DFT results

compound  symmetry  case  theory  remark  result  experimental value
InGa2AlSbAs3  Cm, #8  -  SevenNet-l3i5 (machine-learned potential)  -  bulk elastic modulus 53 GPa  -
Cd2PCl  -  (11-20) thin film, around 9 Å in thickness, indices relative to the ordered structure's axes, outermost P exchanged for As  r2SCAN+D3(BJ)  -  calculated energy gap 1.18 eV  -
Sn3SiGe8  P31m, #157  -  DFT-r2SCAN  -  mass per unit volume 5.238 g/cm³; nearest-neighbor distance averaged over all atoms 2.509 Å; lattice parameter a 7.176 Å; unit cell dimension c 6.861 Å; average distance from Ge to its 4 nearest neighbors 2.538 Å; average distance from Si to its 4 nearest neighbors 2.506 Å  -
CoNiGe2  Pmc21, #26  (010) surface, slab thickness = 17.8 Å  DFT-PBE  -  surface energy per unit area 1.79 J/m2  -
β-CuCl  -  -  GFN1-xTB (tight binding)  -  volume per atom 20.9 Å³ per atom  volume = 21.25 Å³/atom (diffraction)
Sn4S3Se4Te  P3m1, #156  As_S center (site 2 of 3), 16.7% As-doped  r2SCAN+D3(BJ)  -  lattice parameter a 3.807 Å; unit cell dimension c 24.45 Å; mean distance between the dopant and its 3 nearest neighbours 2.782 Å; volume change per atom -0.650 %  -
HfSn2STe5  -  two-dimensional (2D) nanosheet  DFT-PBE  doubtful  work function 5.06 eV  -
LaCo2C2  I4/mmm, #139  V_C[0] center, 25-atom supercell, referenced to the pure elements  DFT-PBEsol  -  defect formation energy 0.71 eV  -
4H-BaRuO3  -  V_Ba[0] center (site 2 of 2), 40-atom simulation cell  DFT-PBEsol  -  mean outward NN displacement Δr around the defect 0.025 Å; largest displacement of a host atom 0.138 Å  -
GeSb2Te4  R3m, #160  Bi_Te center (next to 3 Sb), substituted fraction x = 1/16  LAK  doubtful: it includes the strain energy of another functional's geometry  ΔE_sub 0.23 eV  -
Sn3Si8Ge  P31m  -  rev-vdW-DF2  -  calculated HOMO-LUMO energy gap ΔEHL 0.000 eV  -
ordered GaP0.8As0.2  R3m, #160  -  DFT-PBE  -  me* 0.08 m0  -
orthorhombic WP  -  (100) surface, slab thickness = 8.6 Å  DFT-PBEsol  -  work function 5.02 eV  -
Pt3Se4Te2  P-3m1  neutral Pt vacancy (next to 3 Se and 3 Te), 36-atom cell  PBE+D3(BJ)  -  density of states within about 0.4 eV of the Fermi energy 0.360 states/eV per atom  -
LaYSb2  R-3m, #166  (11-20) surface, slab thickness = 6.8 Å  DFT-PBEsol  -  work function 3.44 eV  -
HfNb3N4  Pm-3m  -  SevenNet-l3i5 (machine-learned potential)  -  volume per atom 11.2 Å³ per atom  -